Simulation summary

[vdW-DF-cx] orthorhombic FeB2 (Pnma), (100)-oriented surface, t_film = 11.9 Å: vacuum work function = 5.37 eV
[PBE] tetragonal MnCrFe8B4Si2 (I4/m): magnetic moment = 0.88 μB per atom
[PBEsol] B2 AuMg: cell length a = 3.257 Å, density = 10.64 g/cc, mean nearest-neighbour (NN) spacing = 2.820 Å, separation of the closest pair of atoms = 2.820 Å [expt.: a = 3.259 Å (CsCl type)]
[PBEsol] hexagonal Ca3VCAs2 (P-6m2): density of states within about 0.4 eV of the Fermi energy = 0.616 states/eV per atom, degree of spin polarisation around E_F = 23.03 %, highest spin magnetic moment among all atomic sites = 1.788 μ_B
[PBEsol] MgZn2O3 (P3m1), (11-20) surface, 4.8 Å film: mean nearest-neighbour (NN) spacing = 1.888 Å, z_max − z_min of the slab's atomic positions = 3.288 Å, separation of the closest pair of atoms = 1.844 Å
[PBE+D3(BJ)] MgZnO2 (R-3m), (10-10) surface, 5.3 Å film: IP = 4.81 eV
[HSE06@PBE] trigonal ordered AlP0.5Sb0.5 (P3m1), (11-20)-oriented surface, t_film = 12.3 Å: conduction band minimum below the vacuum level = 3.71 eV
[r2SCAN] CaFCl (P63/mmc), (11-20) surface, 3.9 Å film: conduction band minimum below the vacuum level = 2.22 eV
[HSE06@PBE] trigonal ordered In0.5Ga0.5N (P3m1), (11-20)-oriented surface, t_film = 5.0 Å: calculated direct band gap = 1.665 eV [expt.: In0.5Ga0.5N (alloy, wurtzite, P63mc): band gap = 1.75 eV (film, 295 K, optical absorption)]
[PBE] CuPt-ordered In0.5Ga0.5P, (11-20)-oriented surface, t_film = 4.1 Å: conduction band minimum below the vacuum level = 3.62 eV
[LDA] 2H-VS2 (P63/mmc): calculated E_g = 0.00 eV
[r2SCAN] cubic ordered InSe0.75S0.25 (Pm-3m): enthalpy of formation = -0.54 eV/atom
[LDA] FeSb2, (010) film, thickness ≈ 13 Å, Sn substituted for the outermost Sb: density of states within about 0.2 eV of the Fermi energy = 0.676 states/eV per atom, degree of spin polarisation around E_F = 3.19 %, highest spin magnetic moment among all atomic sites = 1.390 μ_B
[PBEsol] orthorhombic TiMoSi2 (Pmn21), (100)-oriented surface, t_film = 7.9 Å: density of states within about 0.2 eV of the Fermi energy = 0.730 states/eV per atom
[PBEsol] rhombohedral ordered In0.2Al0.8P0.4As0.6 (R3m): incompressibility = 73 GPa
[PBE] 211 MAX phase Nb2AlC, neutral Nb_Al center, 32 atoms/cell: density of states within about 0.4 eV of the Fermi energy = 0.433 states/eV per atom
[PBE] trigonal PtSeTe (P-3m1), (10-10)-oriented surface, t_film = 17.0 Å (remark: doubtful: it includes the strain energy of another functional's geometry): E_surf = 0.57 J m⁻²
[LDA] orthorhombic InSc2N3 (Immm), (010)-oriented surface, t_film = 9.1 Å: IP = 4.44 eV
[PBEsol] TiSe (Pnma), (010) surface, 5.1 Å film: vacuum work function = 3.96 eV
[MACE-MPA-0 (machine-learned potential)] orthorhombic Ta6CN5 (Amm2): enthalpy of formation = -0.89 eV/atom
[r2SCAN+rVV10] Al2AsSb (R3m), (11-20) surface, 4.2 Å film: conduction band minimum below the vacuum level = 3.65 eV
[LDA] TiO2, (101) film, about 10 Å thick, with Se for the outermost O: conduction band minimum below the vacuum level = 5.64 eV
[PBE] ScGaN2 (R-3m), neutral Ga vacancy, 28-atom cell, from the pure elements (remark: doubtful: it includes the strain energy of another functional's geometry): energy of formation = 5.19 eV
[LDA] L21 Co2ZnGe, (110)-oriented surface, t_film = 8.0 Å: density of states within about 0.2 eV of the Fermi energy = 0.789 states/eV per atom